Calculated properties

We ran PBE on tetragonal bismuth oxysulphide (Bi2O2S) (I4/mmm) (same cell size and shape as Bi2O2Se) and found that its elastic constant C11 is 135.6 GPa, its elastic constant C12 is 52.53 GPa, its elastic constant C13 is 25.13 GPa, its elastic constant C33 is 106.6 GPa and its elastic constant C44 is -22.35 GPa.

When hexagonal CaHgSb (P-62m) is calculated with MACE-MPA-0 (machine-learned potential), the elastic constant C11 is 44.18 GPa, the elastic constant C12 is 41.02 GPa, the elastic constant C13 is 21.03 GPa, the elastic constant C33 is 48.26 GPa and the elastic constant C44 is 0.05 GPa.

When trigonal bismuth scandium oxide (BiScO3) (P3m1) is calculated with MACE-MPA-0 (machine-learned potential) (remark: doubtful: the cell is unstable against strain in DFT), the elastic constant C11 is 178.9 GPa, the elastic constant C12 is 155.9 GPa, the elastic constant C13 is 81.30 GPa, the elastic constant C33 is 105.2 GPa and the elastic constant C44 is 59.50 GPa.

When platinum (Pt) is calculated with GFN1-xTB (tight binding), the elastic constant C11 is 198.7 GPa, the elastic constant C12 is 188.8 GPa and the elastic constant C44 is -15.31 GPa. In the lab, it shows a C11 of 347 GPa (fcc), a C12 of 250.7 GPa (single crystal, 300 K) and a C44 of 77 GPa (extrapolated to 0 K).

When trigonal InBN2 (P3m1) is calculated with PBEsol (remark: doubtful: the cell is unstable against strain in DFT), the elastic constant C11 is 30.81 GPa, the elastic constant C12 is 330.4 GPa, the elastic constant C13 is 110.0 GPa, the elastic constant C33 is 563.4 GPa and the elastic constant C44 is 49.00 GPa.

We ran SevenNet-l3i5 (machine-learned potential) on HfCrN2 (P-3m1) and found that its elastic constant C11 is 266.9 GPa, its elastic constant C12 is 69.41 GPa, its elastic constant C13 is 45.14 GPa, its elastic constant C33 is 340.0 GPa and its elastic constant C44 is -27.80 GPa.

We ran MACE-MPA-0 (machine-learned potential) on rhombohedral KNbS3 (R3m) and found that its elastic constant C11 is 63.34 GPa, its elastic constant C12 is 42.25 GPa, its elastic constant C13 is 23.97 GPa, its elastic constant C33 is 61.03 GPa and its elastic constant C44 is -3.24 GPa.

When hexagonal TlAlSiO4 (P63) is calculated with SevenNet-l3i5 (machine-learned potential), the elastic constant C11 is 100.5 GPa, the elastic constant C12 is 34.03 GPa, the elastic constant C13 is 40.75 GPa, the elastic constant C33 is 180.4 GPa and the elastic constant C44 is -7.99 GPa.

When trigonal PbGeP2 (P3m1) is calculated with PBE+D3(BJ) (remark: doubtful: the cell is unstable against strain in DFT), the elastic constant C11 is 89.58 GPa, the elastic constant C12 is 25.09 GPa, the elastic constant C13 is 6.77 GPa, the elastic constant C33 is 38.43 GPa and the elastic constant C44 is -7.88 GPa.

We ran MACE-MPA-0+D3(BJ) (machine-learned potential) on rhombohedral PbSiPAs (R3m) and found that its elastic constant C11 is 63.61 GPa, its elastic constant C12 is 29.96 GPa, its elastic constant C13 is 8.54 GPa, its elastic constant C33 is 72.32 GPa and its elastic constant C44 is -102.7 GPa.

We ran PET-OMat-S (machine-learned potential) on hexagonal K5LiSe3 (P-62m) and found that its elastic constant C11 is 27.58 GPa, its elastic constant C12 is 20.52 GPa, its elastic constant C13 is 0.59 GPa, its elastic constant C33 is 22.83 GPa and its elastic constant C44 is -1.68 GPa.

When rhombohedral NdAl2BO6 (R32) is calculated with MACE-MPA-0 (machine-learned potential) (remark: not the ground state), the elastic constant C11 is 197.8 GPa, the elastic constant C12 is 252.2 GPa, the elastic constant C13 is 37.68 GPa, the elastic constant C33 is 266.9 GPa and the elastic constant C44 is -17.47 GPa.

We ran rVV10 on ReAu2Cl6 (R-3) (remark: not the ground state) and found that its elastic constant C11 is 30.55 GPa, its elastic constant C12 is 30.84 GPa, its elastic constant C13 is 14.41 GPa, its elastic constant C33 is 37.25 GPa, its elastic constant C44 is 5.65 GPa and its largest spin moment on one atom is 1.681 μB.

When trigonal YGaP2 (P3m1) is calculated with PBEsol (remark: doubtful: the cell is unstable against strain in DFT), the elastic constant C11 is 83.30 GPa, the elastic constant C12 is 38.53 GPa, the elastic constant C13 is 48.12 GPa, the elastic constant C33 is 117.0 GPa and the elastic constant C44 is -12.02 GPa.

When trigonal lanthanum scandium oxide (LaScO3) (P3m1) is calculated with SevenNet-l3i5 (machine-learned potential) (remark: doubtful: the cell is unstable against strain in DFT), the elastic constant C11 is 162.5 GPa, the elastic constant C12 is 129.4 GPa, the elastic constant C13 is 56.46 GPa, the elastic constant C33 is 100.3 GPa and the elastic constant C44 is 48.13 GPa.

We ran CHGNet 0.3.0 (machine-learned potential) on hexagonal Na3Sb (P63/mmc) and found that its elastic constant C11 is 16.41 GPa, its elastic constant C12 is 21.89 GPa, its elastic constant C13 is 3.05 GPa, its elastic constant C33 is 22.00 GPa and its elastic constant C44 is 2.07 GPa.

When tetragonal SnCdO2 (P4mm) is calculated with optB88-vdW (remark: doubtful: the cell is unstable against strain in DFT), the elastic constant C11 is 51.86 GPa, the elastic constant C12 is 66.21 GPa, the elastic constant C13 is 21.16 GPa, the elastic constant C33 is 29.02 GPa and the elastic constant C44 is -1.20 GPa.

We ran MACE-MPA-0 (machine-learned potential) on trigonal Ba2SiNbS6 (P-3m1) and found that its elastic constant C11 is 81.08 GPa, its elastic constant C12 is 30.90 GPa, its elastic constant C13 is 23.33 GPa, its elastic constant C33 is 97.24 GPa and its elastic constant C44 is -5.76 GPa.

When rhombohedral Cd2Sn2C3 (R3m) is calculated with SevenNet-l3i5 (machine-learned potential), the elastic constant C11 is 116.0 GPa, the elastic constant C12 is 103.9 GPa, the elastic constant C13 is 66.63 GPa, the elastic constant C33 is 160.3 GPa and the elastic constant C44 is -39.58 GPa.

When CoPt (Pm-3m) is calculated with MACE-MPA-0 (machine-learned potential) (remark: doubtful: the cell is unstable against strain in DFT), the elastic constant C11 is 133.9 GPa, the elastic constant C12 is 254.9 GPa and the elastic constant C44 is 134.5 GPa.

We ran MACE-MPA-0 (machine-learned potential) on rhombohedral HfSi7C8 (R3m) and found that its elastic constant C11 is 357.2 GPa, its elastic constant C12 is 134.2 GPa, its elastic constant C13 is 84.74 GPa, its elastic constant C33 is 415.6 GPa and its elastic constant C44 is -475.6 GPa.

When cubic Re2CoGa (Fm-3m) is calculated with MACE-MPA-0 (machine-learned potential), the elastic constant C11 is 250.7 GPa, the elastic constant C12 is 308.0 GPa and the elastic constant C44 is 139.3 GPa.

When rhombohedral PdAuAgBi (R-3m) is calculated with MACE-MPA-0 (machine-learned potential), the elastic constant C11 is 110.6 GPa, the elastic constant C12 is 81.48 GPa, the elastic constant C13 is 70.71 GPa, the elastic constant C33 is 108.8 GPa and the elastic constant C44 is 6.40 GPa.

We ran PET-OMAD-S (machine-learned potential) on tetragonal PtAgCu2 (P4/mmm) and found that its elastic constant C11 is 284.2 GPa, its elastic constant C12 is 57.04 GPa, its elastic constant C13 is 153.8 GPa, its elastic constant C33 is 220.2 GPa and its elastic constant C44 is 92.23 GPa.